At the PBEsol+DMFT at 600 K with U = 6.5 eV and a fixed double counting, paramagnetic level, La3Co4Ni11 in Cmmm (u: 6.5, double counting: fixed, bands: pbesol, kelvin: 600) shows a band gap of the paramagnetic state from DMFT of 0.0 eV, a DMFT mass enhancement 1/Z of 1.97, a Sommerfeld coefficient γ per formula unit from DMFT of 174.5 mJ/(mol K²), a maximum persistent local magnetic moment along one axis in the paramagnetic state (DMFT) of 0.90 μB and a largest DMFT instantaneous on-site magnetic moment (z component) of 1.63 μB.
At the PBEsol+DMFT at 600 K, paramagnetic level, Mg2ScTi2VN6 in P3m1 (double counting: following, bands: pbesol, kelvin: 600) shows a band gap of the paramagnetic state from DMFT of 0.0 eV, a DMFT mass enhancement 1/Z of 1.34, a Sommerfeld coefficient γ per formula unit from DMFT of 9.4 mJ/(mol K²), a maximum persistent local magnetic moment along one axis in the paramagnetic state (DMFT) of 0.43 μB and a largest DMFT instantaneous on-site magnetic moment (z component) of 1.73 μB.
According to PBEsol+DMFT at 300 K with a fixed double counting, paramagnetic, ScFeC2 in P63/mmc (double counting: fixed, bands: pbesol, kelvin: 300) has a band gap of the paramagnetic state from DMFT of 0.0 eV, a DMFT mass enhancement 1/Z of 2.26, a Sommerfeld coefficient γ per formula unit from DMFT of 17.6 mJ/(mol K²), a maximum persistent local magnetic moment along one axis in the paramagnetic state (DMFT) of 0.70 μB and a largest DMFT instantaneous on-site magnetic moment (z component) of 1.95 μB.
According to PBEsol+DMFT at 600 K with a fixed double counting, paramagnetic, vanadium dihydride (VH2) in I4/mmm has a band gap of the paramagnetic state from DMFT of 0.0 eV, a DMFT mass enhancement 1/Z of 1.59, a Sommerfeld coefficient γ per formula unit from DMFT of 6.2 mJ/(mol K²), a largest DMFT instantaneous on-site magnetic moment (z component) of 1.97 μB and a maximum persistent local magnetic moment along one axis in the paramagnetic state (DMFT) of 0.50 μB.
According to PBEsol+DMFT at 600 K with a fixed double counting, paramagnetic, HfMoCo4Zn2 in P4/mmm (double counting: fixed, bands: pbesol, kelvin: 600) has a band gap of the paramagnetic state from DMFT of 0.0 eV, a DMFT mass enhancement 1/Z of 1.72, a Sommerfeld coefficient γ per formula unit from DMFT of 42.2 mJ/(mol K²), a maximum persistent local magnetic moment along one axis in the paramagnetic state (DMFT) of 0.42 μB and a largest DMFT instantaneous on-site magnetic moment (z component) of 1.75 μB.
At the PBEsol+DMFT at 600 K with a fixed double counting, paramagnetic level, MgCoCu in P-4m2 (double counting: fixed, bands: pbesol, kelvin: 600) shows a band gap of the paramagnetic state from DMFT of 0.0 eV, a DMFT mass enhancement 1/Z of 1.93, a Sommerfeld coefficient γ per formula unit from DMFT of 24.7 mJ/(mol K²), a maximum persistent local magnetic moment along one axis in the paramagnetic state (DMFT) of 0.64 μB and a largest DMFT instantaneous on-site magnetic moment (z component) of 1.50 μB.
At the r2SCAN+DMFT at 600 K with a fixed double counting, paramagnetic level, NiPd2Cd in P4/mmm (double counting: fixed, bands: r2scan, kelvin: 600) shows a band gap of the paramagnetic state from DMFT of 0.0 eV, a maximum persistent local magnetic moment along one axis in the paramagnetic state (DMFT) of 0.61 μB and a largest DMFT instantaneous on-site magnetic moment (z component) of 1.00 μB.
At the PBEsol+DMFT at 600 K with no U on the anions, paramagnetic level, Na4RuO4 in I4/m (double counting: following, bands: pbesol, kelvin: 600) shows a band gap of the paramagnetic state from DMFT of 0.0 eV, a maximum persistent local magnetic moment along one axis in the paramagnetic state (DMFT) of 1.43 μB and a largest DMFT instantaneous on-site magnetic moment (z component) of 2.02 μB.
According to PBEsol+DMFT at 600 K with a fixed double counting, paramagnetic, Ti5CrIn2 in I4/mcm (double counting: fixed, bands: pbesol, kelvin: 600) has a band gap of the paramagnetic state from DMFT of 0.0 eV, a DMFT mass enhancement 1/Z of 1.30, a Sommerfeld coefficient γ per formula unit from DMFT of 27.4 mJ/(mol K²), a maximum persistent local magnetic moment along one axis in the paramagnetic state (DMFT) of 0.28 μB and a largest DMFT instantaneous on-site magnetic moment (z component) of 2.08 μB.
According to PBEsol+DMFT at 600 K with a fixed double counting, paramagnetic, Ba8Cu3Nb5O24 in Amm2 (double counting: fixed, bands: pbesol, kelvin: 600) has a band gap of the paramagnetic state from DMFT of 0.0 eV, a DMFT mass enhancement 1/Z of 2.47, a Sommerfeld coefficient γ per formula unit from DMFT of 17.7 mJ/(mol K²), a maximum persistent local magnetic moment along one axis in the paramagnetic state (DMFT) of 0.46 μB and a largest DMFT instantaneous on-site magnetic moment (z component) of 0.88 μB.
At the PBEsol+DMFT at 600 K with a fixed double counting, paramagnetic level, ZrNiAsH in P-6m2 shows a band gap of the paramagnetic state from DMFT of 0.0 eV, a DMFT mass enhancement 1/Z of 1.10, a Sommerfeld coefficient γ per formula unit from DMFT of 0.6 mJ/(mol K²), a largest DMFT instantaneous on-site magnetic moment (z component) of 0.97 μB and a maximum persistent local magnetic moment along one axis in the paramagnetic state (DMFT) of 0.00 μB.
At the r2SCAN+DMFT at 600 K with a fixed double counting, paramagnetic level, MoMn3Al2Ge2 in P-4m2 (double counting: fixed, kelvin: 600) shows a band gap of the paramagnetic state from DMFT of 0.0 eV and a largest DMFT instantaneous on-site magnetic moment (z component) of 3.23 μB.
According to PBEsol+DMFT at 600 K with a fixed double counting, paramagnetic, CuCoSe2 in Cm (double counting: fixed, bands: pbesol, kelvin: 600) has a band gap of the paramagnetic state from DMFT of 0.0 eV, a DMFT mass enhancement 1/Z of 2.79, a Sommerfeld coefficient γ per formula unit from DMFT of 29.5 mJ/(mol K²), a maximum persistent local magnetic moment along one axis in the paramagnetic state (DMFT) of 1.44 μB and a largest DMFT instantaneous on-site magnetic moment (z component) of 1.91 μB.
At the r2SCAN+DMFT at 600 K with a fixed double counting, paramagnetic level, Ni2MnTe2 in P-3m1 (double counting: fixed, bands: r2scan, kelvin: 600) shows a band gap of the paramagnetic state from DMFT of 0.0 eV, a maximum persistent local magnetic moment along one axis in the paramagnetic state (DMFT) of 4.09 μB and a largest DMFT instantaneous on-site magnetic moment (z component) of 4.17 μB.
At the r2SCAN+DMFT at 600 K with a fixed double counting, paramagnetic level, Nb4Mn8AlSn3 in Pm-3m (double counting: fixed, bands: r2scan, kelvin: 600) shows a band gap of the paramagnetic state from DMFT of 0.0 eV, a maximum persistent local magnetic moment along one axis in the paramagnetic state (DMFT) of 1.01 μB and a largest DMFT instantaneous on-site magnetic moment (z component) of 2.20 μB.
At the r2SCAN+DMFT at 600 K with a fixed double counting, paramagnetic level, TiCr2GeC2 in P63/mmc (double counting: fixed, bands: r2scan, kelvin: 600) shows a band gap of the paramagnetic state from DMFT of 0.0 eV, a maximum persistent local magnetic moment along one axis in the paramagnetic state (DMFT) of 0.85 μB and a largest DMFT instantaneous on-site magnetic moment (z component) of 2.10 μB.
According to PBEsol+DMFT at 600 K with J = 1 eV and a fixed double counting, paramagnetic, TiMnSi4 in F222 (j: 1.0, double counting: fixed, bands: pbesol, kelvin: 600) has a band gap of the paramagnetic state from DMFT of 0.0 eV, a DMFT mass enhancement 1/Z of 2.20, a Sommerfeld coefficient γ per formula unit from DMFT of 29.5 mJ/(mol K²), a maximum persistent local magnetic moment along one axis in the paramagnetic state (DMFT) of 1.08 μB and a largest DMFT instantaneous on-site magnetic moment (z component) of 2.26 μB.
At the PBEsol+DMFT at 600 K with a fixed double counting, paramagnetic level, TiCo7 in Fm-3m (double counting: fixed, bands: pbesol, kelvin: 600) shows a band gap of the paramagnetic state from DMFT of 0.0 eV, a DMFT mass enhancement 1/Z of 1.86, a Sommerfeld coefficient γ per formula unit from DMFT of 56.2 mJ/(mol K²), a maximum persistent local magnetic moment along one axis in the paramagnetic state (DMFT) of 0.60 μB and a largest DMFT instantaneous on-site magnetic moment (z component) of 1.62 μB.
According to PBEsol+DMFT at 600 K with a fixed double counting, paramagnetic, Cr3GeC in Cmcm (double counting: fixed, bands: pbesol, kelvin: 600) has a band gap of the paramagnetic state from DMFT of 0.0 eV, a DMFT mass enhancement 1/Z of 2.10, a Sommerfeld coefficient γ per formula unit from DMFT of 32.6 mJ/(mol K²), a maximum persistent local magnetic moment along one axis in the paramagnetic state (DMFT) of 1.20 μB and a largest DMFT instantaneous on-site magnetic moment (z component) of 2.31 μB.
At the r2SCAN+DMFT at 600 K, paramagnetic level, monoclinic MoO2 in P21/c (double counting: following, bands: r2scan, kelvin: 600) shows a band gap of the paramagnetic state from DMFT of 0.0 eV, a DMFT mass enhancement 1/Z of 1.17, a Sommerfeld coefficient γ per formula unit from DMFT of 1.4 mJ/(mol K²), a maximum persistent local magnetic moment along one axis in the paramagnetic state (DMFT) of 0.09 μB and a largest DMFT instantaneous on-site magnetic moment (z component) of 1.60 μB.
According to r2SCAN+DMFT at 600 K with a fixed double counting, paramagnetic, Ni2Al5 in C2/c has a band gap of the paramagnetic state from DMFT of 0.0 eV, a DMFT mass enhancement 1/Z of 1.00, a Sommerfeld coefficient γ per formula unit from DMFT of 4.3 mJ/(mol K²), a largest DMFT instantaneous on-site magnetic moment (z component) of 0.91 μB and a maximum persistent local magnetic moment along one axis in the paramagnetic state (DMFT) of 0.00 μB.
According to PBEsol+DMFT at 600 K with a fixed double counting, paramagnetic, Co19NiAl15 in I4 (double counting: fixed, bands: pbesol, kelvin: 600) has a band gap of the paramagnetic state from DMFT of 0.0 eV, a DMFT mass enhancement 1/Z of 2.21, a Sommerfeld coefficient γ per formula unit from DMFT of 204.7 mJ/(mol K²), a maximum persistent local magnetic moment along one axis in the paramagnetic state (DMFT) of 0.75 μB and a largest DMFT instantaneous on-site magnetic moment (z component) of 1.53 μB.
Experimentally, Mn3Pt (cubic L1_2, Pm-3m) has a band gap of 0 eV (metallic, no gap). At the r2SCAN+DMFT at 600 K with U = 4.2 eV, J = 0.55 eV and a fixed double counting, paramagnetic level, Mn3Pt in P63/mmc (u: 4.2, j: 0.55, double counting: fixed, bands: r2scan, kelvin: 600) shows a band gap of the paramagnetic state from DMFT of 0.0 eV, a maximum persistent local magnetic moment along one axis in the paramagnetic state (DMFT) of 0.59 μB and a largest DMFT instantaneous on-site magnetic moment (z component) of 2.13 μB.
According to PBEsol+DMFT at 600 K with a fixed double counting, paramagnetic, Ti2Sn in P63/mmc (double counting: fixed, bands: pbesol, kelvin: 600) has a band gap of the paramagnetic state from DMFT of 0.0 eV, a maximum persistent local magnetic moment along one axis in the paramagnetic state (DMFT) of 0.25 μB and a largest DMFT instantaneous on-site magnetic moment (z component) of 1.70 μB.